Simulation summary

Q: What does r2SCAN+D4 give for B3 lithium chloride?
A: The theoretical smallest direct gap is 6.830 eV.
In the lab, LiCl (NaCl structure, Fm-3m) shows a band gap of 9.5 eV (approximate value).

Task: estimate the GGA-PBE result for a nanosheet of Ti<sub>3</sub>SSe<sub>5</sub>.
Answer: work function 5.48 eV

Q: What does PET-OMAD-S (machine-learned potential) give for HfZrTiN3 (P-6m2) (+1% biaxial strain in the (0001) plane, other dimensions held)?
A: The energy relative to the unstrained structure is 3.991 meV/atom and the avg. in-plane stress (+ = tension) is 5.796 GPa.

Q: What does GGA-PBEsol give for Mg<sub>2</sub>CdZn<sub>3</sub>O<sub>6</sub> (#8) ([001] axis strained uniaxially by -1.5%)?
A: The minimum optical phonon frequency ω<sub>min</sub> at the Γ point (imaginary modes negative) is 60.36 cm⁻¹.

Q: What does DFT-LDA give for ordered In<sub>1.5</sub>Al<sub>0.5</sub>O<sub>3</sub> (#146) (remark: doubtful: it includes the strain energy of another functional's geometry)?
A: The enthalpy of formation is -2.20 eV atom⁻¹.

Task: estimate the GGA-PBE result for ordered Ga<sub>1.5</sub>Al<sub>0.5</sub>NAs (#156) (under 7.5 GPa).
Answer: V/N 16.0 Å³ per atom

Task: estimate the GGA-PBE result for BaSnO<sub>2</sub>S (#123).
Answer: DOS at E<sub>F</sub> 0.142 states/eV per atom, polycrystalline shear modulus in the Voigt-Reuss-Hill approximation 56.65 GPa, isotropic Young's modulus in the Voigt–Reuss–Hill (VRH) scheme 139.7 GPa, elastic stiffness constant C<sub>11</sub> 183.7 GPa, elastic stiffness constant C<sub>12</sub> 84.73 GPa and elastic stiffness constant C<sub>13</sub> 28.83 GPa

Q: What does GGA-PBE give for ordered W<sub>0.75</sub>Mo<sub>0.25</sub>B<sub>2</sub> (#156)?
A: The V/N is 9.2 Å³ per atom.

Q: What does PET-MAD-S 1.6 (machine-learned potential) give for B<sub>13</sub>N<sub>2</sub> (#166)?
A: The V/N is 7.1 Å³ per atom.
In the lab, B13N2 (R-3m) shows a volume of 7.00 Å³/atom (297 K, diffraction).

Q: What does PET-OMAD-S (machine-learned potential) give for GaN (P-6m2)?
A: The V/N is 9.9 Å³ per atom.
Experiment gives GaN (P63mc) a volume of 11.52 Å³/atom (diffraction).

Q: What does HSE06@PBE give for a nanosheet of hafnia (HfO<sub>2</sub>)?
A: The theoretical band-gap energy is 6.70 eV.

Task: estimate the GGA-PBE result for RhPtPb<sub>4</sub> (#67) (under uniaxial strain of +2% in the [100] direction, other dimensions fixed).
Answer: average nearest-neighbor distance 2.971 angstrom, d<sub>min</sub>(Pt–first shell) 3.005 angstrom and longest Pt bond length in the first coordination shell 3.064 angstrom

Task: estimate the GGA-PBE result for a nanosheet of WSeTe (isotropic in-plane strain of +2%).
Answer: effective mass of electrons 0.33 m_e

Task: estimate the PET-OMat-S (machine-learned potential) result for MgCd<sub>2</sub>SeTe<sub>2</sub> (#156) ([1-100] axis strained uniaxially by -1.6%).
Answer: energy relative to the unstrained structure 1.069 meV/atom and tension-positive uniaxial stress -0.632 GPa

Q: What does GGA-PBEsol give for FeCoO2 (P2/m) (-0.75% biaxial strain in the (100) plane)?
A: The lattice parameter a is 3.144 angstrom, the cell length b is 2.768 angstrom, the lattice constant c is 4.150 angstrom, the mass density is 6.824 g/cm3, the average nearest-neighbor distance is 2.075 angstrom and the d<sub>min</sub>(Co–first shell) is 2.075 angstrom.

Q: What does SevenNet-l3i5 (machine-learned potential) give for ordered Sn<sub>0.25</sub>Ge<sub>0.25</sub>Si<sub>0.5</sub>Se<sub>2</sub> (#44)?
A: The enthalpy of formation is -0.10 eV atom⁻¹.

Task: estimate the r²SCAN result for Ba2ZrTiO6 (Pmm2) (at 6 GPa).
Answer: theoretical smallest direct gap 3.075 eV

Task: estimate the DFT-LDA result for Co<sub>6</sub>PtNi (#187).
Answer: net magnetization 1.34 Bohr magnetons per atom

Task: estimate the mBJ result for ordered Mg<sub>0.5</sub>Zn<sub>0.5</sub>O (#8) (ordering with Cm symmetry, 44% of pairs unlike).
Answer: theoretical band-gap energy 3.64 eV
In the lab, Mg0.5Zn0.5O (alloy) shows a band gap of 4.5 eV (film, metastable solid solution).

Task: estimate the PET-OMat-S (machine-learned potential) result for BaTi<sub>2</sub>HfO<sub>6</sub> (#146).
Answer: elastic stiffness constant C<sub>44</sub> 39.85 GPa, ν<sub>VRH</sub> 0.332, polycrystalline longitudinal sound velocity 5.665 km/s, shear sound speed (polycrystalline) 2.842 km/s and Debye temperature from elastic wave velocities 405.5 K

Q: What does GGA-PBEsol give for Ga<sub>5</sub>AlP<sub>4</sub>As<sub>2</sub> (#156) ([11-20] axis strained uniaxially by +1.6%)?
A: The V/N is 21.8 Å³ per atom.

Q: What does GGA-PBEsol give for ordered Mg<sub>0.25</sub>Cd<sub>0.25</sub>Zn<sub>0.5</sub>Se (#156)?
A: The mass density is 4.906 g/cm3, the average nearest-neighbor distance is 2.486 angstrom, the lattice parameter a is 4.103 angstrom, the lattice constant c is 27.09 angstrom and the average of the 4 shortest interatomic distances from the Se site is 2.524 angstrom.

Q: What does WC give for Ga<sub>2</sub>NSb (#156)?
A: The average Fermi velocity is 5.095 10⁵ m/s.

Q: What does GGA-PBE give for zinc phosphide (Zn<sub>3</sub>P<sub>2</sub>) (#224)?
A: The electronic density of states near the Fermi level (within about 0.2 eV) is 0.124 states/eV per atom.

Q: What does PBE+D3 give for mercuric telluride (HgTe) (#154) (+2.25% biaxial (0001) strain at constant perpendicular cell length) (remark: without LO-TO splitting)?
A: The highest Γ-point phonon frequency is 173 cm⁻¹.
When HgTe (zinc blende, F-43m) is measured, the highest zone-centre phonon is 116 cm⁻¹ (film, 1.5 K, resonant Raman scattering).

Q: What does DFT-LDA give for YLiOTe (#156)?
A: The theoretical band-gap energy is 0.16 eV.

Q: What does PBE+D3(BJ) give for ordered Si<sub>0.5</sub>Ge<sub>0.5</sub>NF (#65) (under 3 GPa) (remark: doubtful)?
A: The d<sub>min</sub>(N–first shell) is 1.783 angstrom.

Q: What does GGA-PBE give for In3AlB2N6 (P31m)?
A: The effective mass of electrons is 0.15 m_e.

Task: estimate the MACE-MPA-0 (machine-learned potential) result for In<sub>6</sub>PAs<sub>4</sub>Sb (#146) ([1-100] axis strained uniaxially by -0.5%).
Answer: V/N 30.0 Å³ per atom

Q: What does GGA-PBE give for ordered Si<sub>0.5</sub>Sn<sub>0.5</sub> (#216)?
A: The relative total energy (Cm phase taken as zero) is -11.28 meV/atom.

Task: estimate the GW (G0W0@PBE) result for Sc<sub>3</sub>BN<sub>4</sub> (#156).
Answer: theoretical band-gap energy 2.83 eV

Q: What does GGA-PBEsol give for Ge2 W1 Zr1 (Immm) (in the ZrTaGe2 lattice)?
A: The electronic density of states near the Fermi level (within about 0.2 eV) is 0.648 states/eV per atom and the average Fermi velocity is 5.145 10⁵ m/s.